First-principles data

| crystal | space group | system | method | remark | atomic volume [Å^3/atom] | lab value |
|---|---|---|---|---|---|---|
| AgAu4Ba2Cd2Zn | C222 | - | HISS | - | 25.2 | - |
| HgZn4S4Te | R3m | - | r2SCAN+rVV10 | - | 22.2 | - |
| Hf3PdRu2 | P4/mmm | - | MACE-MPA-0 (machine-learned potential) | - | 17.5 | - |
| Ga3AlN4 | R3m | -0.8% uniaxial strain along [11-20] | DFT-HSE06 | - | 11.1 | - |
| Ta3Mo2Co | P4/mmm | - | DFT-r2SCAN | - | 15.8 | - |
| AuCo2In | P4/mmm | - | DFT (LDA) | - | 13.7 | - |
| GeSi9 | R3m | - | DFT-PBEsol | - | 20.3 | - |
| Mg2Si2Y | P4/mmm | - | HSE12 | - | 20.0 | - |
| Bi2CdN4Si | I-42m | pressurized to 10 GPa | MS0 | - | 15.0 | - |
| AsAuSe4 | P-1 | - | r2SCAN+D3(BJ) | - | 29.2 | - |
| full-Heusler Pd2ScSn | - | - | SevenNet-l3i5 (machine-learned potential) | - | 17.9 | volume = 17.19 Å³/atom (diffraction) |
| IrSb | P63/mmc | +1.2% uniaxial strain along [1-100] | MACE-MPA-0 (machine-learned potential) | - | 19.8 | - |
| SSn3Te5 | R3 | - | HSE06+D3(BJ) | doubtful: it relaxed to a cell whose proportions differ from the given one's by over 8% | 28.0 | - |
| scheelite strontium tungstate | - | [110] axis strained uniaxially by +1.6% | DFT-r2SCAN | - | 14.8 | - |
| Cu4Ti3 | I4/mmm | [001] axis strained uniaxially by +0.5% | DFT-HSE06 | - | 13.9 | unstrained Cu4Ti3 (I4/mmm): volume = 13.86 Å³/atom (diffraction) |
| SrMgO4 | C2 | - | DFT-PBEsol | - | 12.1 | - |
| dicalcium cuprate | Immm | [001] axis strained uniaxially by +1% | DFT-r2SCAN | - | 12.4 | unstrained Ca2CuO3 (Immm): volume = 12.56 Å³/atom (diffraction) |
| LaAuAsH | P3m1 | - | DFT-HSE06 | - | 18.7 | - |
| Heusler FeCo2Ge | Fm-3m | +1.2% uniaxial strain along [110] | DFT-HSE06 | - | 11.8 | - |
| Te4TiZr | C2/m | pressurized to 1 GPa | rVV10 | - | 28.9 | - |
| InSnSb | P63mc | +2.4% uniaxial strain along [0001] | DFT (LDA) | - | 28.3 | - |
| Cu2SbTi | P4/mmm | - | DFT (LDA) | - | 14.6 | - |
| Mo5Nb2Ta | I4/mmm | -0.5% isotropic strain within the (001) plane | DFT-HSE06 | - | 16.1 | - |
| CaZn3S2Se2 | Amm2 | - | r2SCAN+rVV10 | - | 22.4 | - |